First-principles data

1. CdCu3S2Se2 in No. 156: PET-OMAD-S (machine-learned potential) cell volume per atom 20.1 Å3/atom
2. H4FeNiO4 in No. 10: optB86b-vdW largest single-site spin moment (m_max) 3.667 μB
3. Ga in Cmce, -1.5% biaxial strain in the (001) plane: PBEsol cell volume per atom 19.0 Å3/atom; vs measured: unstrained Ga (Cmce): volume = 19.47 Å³/atom (diffraction)
4. TiW5N6 in P-31m: PBE cell volume per atom 10.1 Å3/atom
5. Pr2NiB10 in No. 55: PBE cell volume per atom 10.3 Å3/atom
6. Sr2HfPbO6 in No. 123, at 6 gigapascals: PET-OMat-S (machine-learned potential) cell volume per atom 14.3 Å3/atom
7. PbSiCSn in No. 25: vdW-DF-cx formation enthalpy 0.42 eV/atom
8. Co2Si in P63/mmc: r²SCAN formation enthalpy -0.23 eV/atom; vs measured: Co2Si (Co2Si type, orthorhombic, Pnma): formation enthalpy = -27.6 kcal/mol
9. Ge2SiN4 in No. 122, biaxial ε∥ = -1%, (001) plane: PBEsol strain perpendicular to the (001) plane 1.131 %
10. SbTiO3 in P4mm: PBE magnetization M 0.16 Bohr magnetons per atom
11. PbZrO3 in No. 38, biaxial ε∥ = +1%, (001) plane: PBE lattice constant a 4.207 Å, unit-cell parameter b 5.986 Å, lattice constant c 6.025 Å, mass per unit volume 7.584 g/cc, mean nearest-neighbour (NN) spacing 2.119 Å, d_min(Pb–first shell) 2.375 Å; vs measured: PbZrO3 (Amm2): a = 4.134, b = 5.89, c = 5.897 Å (diffraction, on the paper's own axes); unstrained PbZrO3 (Pbam): density = 8.3 g/cm³
12. MnRuCo2Pb2 in No. 164, +1.5% [1-100] uniaxial strain, lateral dimensions fixed: PET-OMat-S (machine-learned potential) ΔE vs. the undeformed cell 2.162 meV/atom, longitudinal stress in uniaxial tension (+) or compression (−) 2.832 GPa
13. Zn3Se2S in No. 44: PBE cell volume per atom 22.4 Å3/atom
14. stannite-type Ag2ZnSnS4, +5.4% [110]/[001] shear strain: PBE mean nearest-neighbour (NN) spacing 2.434 Å, d_min(Sn–first shell) 2.448 Å, first-shell Sn bond distance (max.) 2.468 Å
15. L12 TiPt3, biaxial ε∥ = -2.4%, (001) plane: PBEsol computed bandgap energy 0.00 eV
16. KNa2Cl3 in Immm, +2% uniaxial strain along [100]: LDA (VWN) computed bandgap energy 4.63 eV